We ran DFT-PBEsol on ZrTiZn (I4mm) and found that its mean atomic volume is 17.7 Å3/atom.
When D022 InPd3 (pressure: 7.5 GPa) is calculated with AM05, the mean atomic volume is 15.0 Å3/atom.
We ran DFT (LDA) on tetragonal In2Zn2PtPdTi2 (P-4m2, #115) and found that its mean atomic volume is 15.6 Å3/atom.
We ran DFT-PBEsol on chalcopyrite zinc tin arsenide (ε_biax = +1% in the (001) plane) and found that its mean atomic volume is 25.3 Å3/atom. In the lab, unstrained ZnSnAs2 (I-42d) shows a volume of 25.04 Å³/atom (diffraction).
When Ta3NbAs4 (C2) is calculated with DFT (LDA), the mean atomic volume is 16.8 Å3/atom.
We ran WC on SrPtGe3 (I4mm) (+2.4% uniaxial strain along [001]) and found that its mean atomic volume is 20.5 Å3/atom.
We ran MACE-MPA-0 (machine-learned potential) on tetragonal Li2PdY3 (P4/mmm, #123) and found that its mean atomic volume is 24.2 Å3/atom.
We ran PET-OMat-S (machine-learned potential) on Na3InP2 (Ibam) (-1% biaxial strain in the (001) plane) and found that its mean atomic volume is 25.3 Å3/atom. Measurements on unstrained Na3InP2 (P21/c) find a volume of 22.15 Å³/atom (diffraction).
When trigonal BiCaAsO6 (P312, #149) is calculated with DFT-PBEsol, the mean atomic volume is 13.2 Å3/atom.
We ran DFT-HSE06 on orthorhombic Co3MnB2 (Fmm2, #42) and found that its mean atomic volume is 9.2 Å3/atom.
We ran rVV10 on tetragonal CoMnSe2 (P-4m2, #115) (remark: doubtful) and found that its mean atomic volume is 19.7 Å3/atom.
When triclinic Cu2BeGeTe3Se (P1, #1) is calculated with r2SCAN+D3(BJ), the mean atomic volume is 23.8 Å3/atom.
We ran vdW-DF-cx on trigonal Zn2MgF6 (P-31m, #162) (pressure: 8 GPa) and found that its mean atomic volume is 10.7 Å3/atom.
When monoclinic BiSc2S4 (C2/m, #12) is calculated with DFT-r2SCAN, the mean atomic volume is 24.3 Å3/atom.
When tetragonal zinc germanate (Zn2GeO4) (I-42m, #121) is calculated with PET-OMat-S (machine-learned potential), the mean atomic volume is 13.7 Å3/atom. In experiments on Zn2GeO4 (R-3), the volume is 13.41 Å³/atom (diffraction).
When Pb2HgS3 (Cmcm) is calculated with DFT (LDA), the mean atomic volume is 23.1 Å3/atom.